Calculated properties

* Sr2HfMnO6 (P4/mmm), P = 10 GPa: DFT-PBEsol (remark: not the ground state) a-axis length 3.920 Å, c 7.669 Å, crystal density 7.111 g/cm3, nearest-neighbor distance averaged over all atoms 2.054 Å, minimum distance from Mn to its nearest neighbors 1.807 Å, longest center-to-vertex distance in the Mn coordination polyhedron 1.960 Å
* NiB (P63/mmc), +1% isotropic strain within the (0001) plane: DFT-PBEsol a-axis length 3.376 Å, c 3.405 Å, crystal density 6.866 g/cm3, nearest-neighbor distance averaged over all atoms 1.915 Å, minimum distance from Ni to its nearest neighbors 2.127 Å, longest center-to-vertex distance in the Ni coordination polyhedron 2.127 Å [lab value: unstrained NiB (CrB type, Cmcm): density = 7.13 g/cm³]
* SnSi2Ge3 (I-4m2): DFT-PBEsol a-axis length 4.044 Å, c 17.20 Å, crystal density 4.637 g/cm3, nearest-neighbor distance averaged over all atoms 2.450 Å, minimum distance from Si to its nearest neighbors 2.420 Å, longest center-to-vertex distance in the Si coordination polyhedron 2.431 Å
* LaCuOTe (P4/nmm): DFT-PBE a-axis length 4.189 Å, c 9.427 Å, crystal density 6.946 g/cm3, nearest-neighbor distance averaged over all atoms 2.537 Å [lab value: a = 4.181, c = 9.344 Å]
* SbGaNP (Pm), +1.5% uniaxial strain along [001]: DFT-PBEsol a-axis length 5.938 Å, lattice parameter b 3.542 Å, c 7.106 Å, crystal density 5.266 g/cm3, nearest-neighbor distance averaged over all atoms 2.123 Å, minimum distance from N to its nearest neighbors 1.862 Å
* LaPb3 (Pm-3m): DFT-PBEsol a-axis length 4.881 Å, crystal density 10.86 g/cm3, nearest-neighbor distance averaged over all atoms 3.451 Å [lab value: a = 4.902 Å (L1_2)]
* SnGe (R3m): DFT-PBEsol a-axis length 4.317 Å, c 53.33 Å, crystal density 5.536 g/cm3, nearest-neighbor distance averaged over all atoms 2.596 Å
* TaVNbCN2 (Amm2), +1.5% isotropic strain within the (010) plane: DFT (r2SCAN) a-axis length 5.734 Å, lattice parameter b 8.940 Å, c 5.193 Å, crystal density 9.104 g/cm3, nearest-neighbor distance averaged over all atoms 2.072 Å, minimum distance from Ta to its nearest neighbors 2.174 Å
* ordered MoS1.5Se0.5 (Pmm2), +3.6% isotropic strain within the (010) plane: PBE+D3(BJ) a-axis length 3.294 Å, lattice parameter b 12.12 Å, c 5.702 Å, crystal density 5.357 g/cm3, nearest-neighbor distance averaged over all atoms 2.445 Å, minimum distance from Mo to its nearest neighbors 2.411 Å
* LiFeAs (P4/nmm), AFM, alternating (001) planes: DFT-PBE a-axis length 3.777 Å, c 6.127 Å, crystal density 5.232 g/cm3, nearest-neighbor distance averaged over all atoms 2.461 Å [lab value: LiFeAs (P4/nmm): a = 3.768, c = 6.315 Å (100 K, diffraction)]
* Y2CdP2Br2 (R3m), +0.75% biaxial strain in the (0001) plane: DFT (r2SCAN) a-axis length 8.308 Å, c 20.86 Å, crystal density 4.091 g/cm3, nearest-neighbor distance averaged over all atoms 2.679 Å, minimum distance from P to its nearest neighbors 2.406 Å, longest center-to-vertex distance in the P coordination polyhedron 2.707 Å
* HfTaC2 (P4/mmm), P = 10 GPa: DFT-PBE a-axis length 3.190 Å, c 4.491 Å, crystal density 13.94 g/cm3, nearest-neighbor distance averaged over all atoms 2.245 Å, minimum distance from Ta to its nearest neighbors 2.245 Å, longest center-to-vertex distance in the Ta coordination polyhedron 2.255 Å [lab value: Ta0.5Hf0.5C (alloy, rock salt, Fm-3m) at ambient pressure: density = 13.6 g/cm³ (X-ray diffraction)]
* SrPbZr2O6 (Pmm2), P = 2.5 GPa: DFT-PBE a-axis length 4.138 Å, lattice parameter b 8.306 Å, c 4.230 Å, crystal density 6.547 g/cm3, nearest-neighbor distance averaged over all atoms 2.158 Å
* RuPd2NiGe2 (P-4m2), +1% isotropic strain within the (001) plane: DFT-PBEsol a-axis length 3.671 Å, c 6.343 Å, crystal density 10.06 g/cm3, nearest-neighbor distance averaged over all atoms 2.422 Å, minimum distance from Ru to its nearest neighbors 2.419 Å, longest center-to-vertex distance in the Ru coordination polyhedron 2.596 Å
* NbWS3Se (P3m1), +1.5% isotropic strain within the (0001) plane: rev-vdW-DF2 a-axis length 3.329 Å, c 12.31 Å, crystal density 6.353 g/cm3, nearest-neighbor distance averaged over all atoms 2.478 Å, minimum distance from Se to its nearest neighbors 2.560 Å, longest center-to-vertex distance in the Se coordination polyhedron 2.560 Å
* InNaSe (P4/mmm): DFT-PBE a-axis length 4.146 Å, c 5.533 Å, crystal density 3.785 g/cm3, nearest-neighbor distance averaged over all atoms 2.822 Å
* Gd2CuO4 (I4/mmm), +3% isotropic strain within the (001) plane: DFT-PBE a-axis length 4.030 Å, c 11.81 Å, crystal density 7.657 g/cm3, nearest-neighbor distance averaged over all atoms 2.190 Å, minimum distance from Cu to its nearest neighbors 2.015 Å, longest center-to-vertex distance in the Cu coordination polyhedron 2.015 Å [lab value: unstrained Gd2CuO4 (tetragonal, I4/mmm): a = 3.89, c = 11.85 Å]
* double perovskite Bi2CrFeO6: PBE+U a-axis length 5.609 Å, c 13.96 Å
* NbRu3O8 (Cmmm): DFT-PBE a-axis length 6.683 Å, lattice parameter b 6.783 Å, c 5.811 Å, crystal density 6.607 g/cm3, nearest-neighbor distance averaged over all atoms 1.968 Å, minimum distance from Ru to its nearest neighbors 1.892 Å
* Li3MoI6 (Fm-3m), P = 15 GPa: DFT-PBEsol a-axis length 9.979 Å, crystal density 5.870 g/cm3, nearest-neighbor distance averaged over all atoms 2.669 Å, average distance from the I site to its 2 nearest neighbors 2.495 Å
* GdNi4Cd2 (I4/mcm): PBE+U a-axis length 7.432 Å, c 8.431 Å
* Ni4GeSi3 (R3): DFT-PBEsol a-axis length 6.363 Å, c 7.899 Å, crystal density 7.044 g/cm3, nearest-neighbor distance averaged over all atoms 2.361 Å, minimum distance from Ni to its nearest neighbors 2.342 Å, longest center-to-vertex distance in the Ni coordination polyhedron 2.844 Å
* AuAgPb3 (C2), uniaxial strain ∥ [001]: -3%: DFT (r2SCAN) a-axis length 11.70 Å, lattice parameter b 6.770 Å, c 6.756 Å, crystal density 11.64 g/cm3, nearest-neighbor distance averaged over all atoms 2.916 Å, minimum distance from Pb to its nearest neighbors 2.887 Å
* HfZr3Mo2N6 (P-3m1), -1% biaxial strain in the (11-20) plane: DFT-PBEsol a-axis length 2.993 Å, c 17.07 Å, crystal density 9.051 g/cm3, nearest-neighbor distance averaged over all atoms 2.218 Å, minimum distance from Zr to its nearest neighbors 2.280 Å, longest center-to-vertex distance in the Zr coordination polyhedron 2.301 Å